Calculated properties

Calculations on AlB2-type magnesium diboride with LDA yield a mean atomic volume of 9.2 Å^3/atom. In the lab, it shows a volume of 9.68 Å³/atom (diffraction).
With r2SCAN, we obtain for TaNbMo intermetallic (I4mm) (on the lattice of TaWMo) a DOS within ~0.2 eV of E$_{F}$ of 0.837 states/eV per atom, a mean carrier speed at the Fermi energy of 5.544 10⁵ m/s, an orientationally averaged unscreened plasma frequency of 7.452 eV, a basal-plane Drude plasma energy ħω_p of 7.952 eV, an intraband plasma frequency ω$_{p}$ (E ∥ c) of 6.334 eV and a directionally averaged resistivity–mean free path product of 6.351 10⁻¹⁶ Ω m².
Calculations on Hf$_{2}$CN (R-3m) with PBEsol yield a 300 K lattice-scattering resistivity in the basal plane of 10.03 uOhm cm, a phonon-limited electrical resistivity ρ$_{c}$ at 300 K of 10.41 uOhm cm, an electron-phonon coupling strength λ of 0.422 and an average distance an electron travels between collisions at 300 K of 10.44 nm.
With PBE, we obtain for lithium iodide (LiI) (Fm-3m) (-1% uniaxial strain along [001]) a softest optical mode frequency at q = 0 (negative if unstable) of 97.14 cm^-1.
With PBEsol, we obtain for osmium(IV) sulfide (OsS$_{2}$) (Pnnm) a modulus of rigidity (Hill average) of 128.4 GPa, a Young's modulus (Voigt–Reuss–Hill average) of 315.1 GPa, a Poisson's ratio (Voigt–Reuss–Hill average) of 0.227, a longitudinal wave velocity of the polycrystalline aggregate of 6.267 km/s, a polycrystalline transverse sound velocity of 3.726 km/s and a Debye temperature Θ$_{D}$ from the average sound velocity of 495.7 K.
With LDA, we obtain for rocksalt barium monosulfide a mean atomic volume of 31.0 Å^3/atom. Experiment gives it a volume of 32.58 Å³/atom (diffraction).
Calculations on LiGaGe (F-43m) with PBEsol yield a bulk modulus of 55 GPa.
With r2SCAN, we obtain for lithium calcium germanate (Li$_{2}$CaGeO$_{4}$) (I-42m) (+4.5% biaxial strain in the (001) plane) a mean atomic volume of 11.3 Å^3/atom. Experiment gives unstrained Li2CaGeO4 (I-42m) a volume of 10.89 Å³/atom (diffraction).